{"formula": "SrAl2S4", "sg": "I422", "case": "+1.6% biaxial strain in the (110) plane, other dimensions held", "xc": "DFT (PBEsol)", "remark": "without LO-TO splitting", "highest zone-center phonon frequency [cm-1]": 493}
{"formula": "CuBiS2", "sg": "Pnma", "case": "at 1.5 GPa", "xc": "DFT (r2SCAN)", "lowest optical phonon at the zone centre (negative if imaginary) [cm⁻¹]": 25.77, "mean lattice thermal conductivity at 300 K [W/(m K)]": 3.107, "mean lattice thermal conductivity at 300 K with a single isotope of each element [W/(m K)]": 3.112, "experiment": "CuBiS2 (Pnma) at ambient pressure: thermal conductivity 0.5 W/(m K) (300 K)"}
{"formula": "Rh3Sn", "sg": "I4/mmm", "case": "-3% biaxial strain in the (100) plane", "xc": "DFT (LDA)", "calculated band gap [eV]": 0.00}
{"formula": "Ba2Zn3CdO6", "sg": "C2", "xc": "r²SCAN+D3(BJ)", "remark": "doubtful: it includes the strain energy of another functional's geometry", "formation energy [eV/atom]": -2.01}
{"formula": "NiS2", "sg": "Pnnm", "xc": "DFT (PBEsol)", "density of states within about 0.2 eV of the Fermi level [states/eV per atom]": 0.735}
{"formula": "Ga4SbP3", "sg": "P-43m", "xc": "GW (G0W0@r²SCAN)", "calculated band gap [eV]": 1.16}
{"formula": "Ba2YTaO6", "sg": "C2/m", "xc": "mTASK", "remark": "doubtful", "mean electron effective mass [m_e]": 0.70}
{"formula": "VBiO5", "sg": "C2/c", "xc": "DFT (r2SCAN)", "remark": "doubtful: two programs disagree under PBEsol", "mean electron effective mass [m_e]": 1.18}
{"formula": "Cs2GeCl2I2", "sg": "I4/mmm", "xc": "PET-OMAD-S (machine-learned potential)", "elastic constant C44 [GPa]": 1.50, "Poisson's ratio (Hill average)": 0.331}
{"formula": "Ba2Mg3Si", "sg": "R-3m", "xc": "HSEsol", "calculated band gap [eV]": 0.00}
{"formula": "Sc3GeSe2", "sg": "Immm", "case": "-1.5% uniaxial strain along [100]", "xc": "HSE12", "volume [Å³/atom]": 20.3}
{"formula": "Cs2LiAlCl6", "sg": "Fm-3m", "case": "at 1 GPa", "xc": "AM05", "calculated band gap [eV]": 4.04}